DFT results

PET-OMAD-S (machine-learned potential) gives Au4 In1 Sb1 (R3, No. 146) (remark: without LO-TO splitting) a highest Γ-point phonon frequency of 176 cm⁻¹.

LDA gives C1 Si3 (P3m1, No. 156) ((0001) in-plane biaxial strain of -1%) a calculated bandgap of 0.0 eV.

SevenNet-0 (machine-learned potential) gives Ga1 Li1 S1 Se1 (I2₁2₁2₁, No. 24) (remark: without LO-TO splitting) a highest Γ-point phonon frequency of 295 cm⁻¹.

PET-OMat-S (machine-learned potential) predicts that C4 Cs4 Pd1 Pt1 (P3̄m1, No. 164) has an E_f of -0.1 eV per atom.

PET-MAD-S 1.6 (machine-learned potential) predicts that rock salt HfC (shear strain of +3.38% between the [001] and [110] directions) has a lowest ω_opt(Γ) (< 0 if imaginary) of 406.1 cm⁻¹.

SevenNet-l3i5 (machine-learned potential) predicts that Cd1 O3 Sn1 (C2/m, No. 12) ((010) in-plane biaxial strain of +1%) has a volume of 15 Å3/atom.

r2SCAN gives As1 Mn1 (F4̄3m, No. 216) a DOS within ~0.2 eV of E_F of 0.349 states/eV per atom, an average electron speed at the Fermi level of 7.911 10⁵ m/s, a DOS spin polarization near E_F of 100 % and a maximum spin magnetic moment on a single atom of 4.042 μB. When As1 Mn1 (P63/mmc) is measured, the ordered moment is 2.7 μB (powder, for Mn, 293 K, form factor extrapolated to H = 0, neutron diffraction).

PBEsol predicts that cuprite (Cu₂O) has a bulk modulus B of 130 GPa. In the lab, it shows a bulk modulus of 105.7 GPa (Cu2O type, 293 K, adiabatic, Hill average from single-crystal elastic constants, ultrasonic pulse).

CHGNet 0.3.0 (machine-learned potential) gives Mo (Im3̄m, No. 229) a volume of 16 Å3/atom. As measured, Mo (Im-3m) has a volume of 15.58 Å³/atom (diffraction).

SevenNet-0 (machine-learned potential) predicts that Gd2Au2GaP (P-6m2) has a polycrystalline shear modulus in the Voigt-Reuss-Hill approximation of 19.88 GPa, a modulus of elasticity (Hill average) of 55.93 GPa, an elastic stiffness constant C11 of 164.6 GPa, an elastic stiffness constant C12 of 133.8 GPa, an elastic stiffness constant C13 of 76.15 GPa and an elastic stiffness constant C33 of 93.11 GPa.

PET-OMat-S (machine-learned potential) predicts that Ge2 Hf1 Si1 (P4̄m2, No. 115) has an elastic stiffness constant C11 of 74.45 GPa, an elastic stiffness constant C12 of 34.39 GPa, an elastic stiffness constant C13 of 68.01 GPa, an elastic stiffness constant C33 of 119.2 GPa and an elastic stiffness constant C44 of -6.31 GPa.

PBE gives a nanosheet of S2 Ti1 (remark: doubtful) an average in-plane Young's modulus Y_2D of 72.14 N/m.

r2SCAN predicts that Bi1 Cu4 In1 (P6̄m2, No. 187) has a DOS within ~0.2 eV of E_F of 0.300 states/eV per atom.

rSCAN gives a sheet of GaSbSe2Te (+3% biaxial strain in its plane) a calculated bandgap of 0.4 eV.

optB86b-vdW gives antiperovskite Ca₃SnO (Pm3̄m, No. 221) ((001) in-plane biaxial strain of +0.75%) (remark: without LO-TO splitting) a highest Γ-point phonon frequency of 312 cm⁻¹.

PBEsol gives a sheet of HfZrSe3Te (+0.5% biaxial strain in its plane) a work function of 5.0 eV.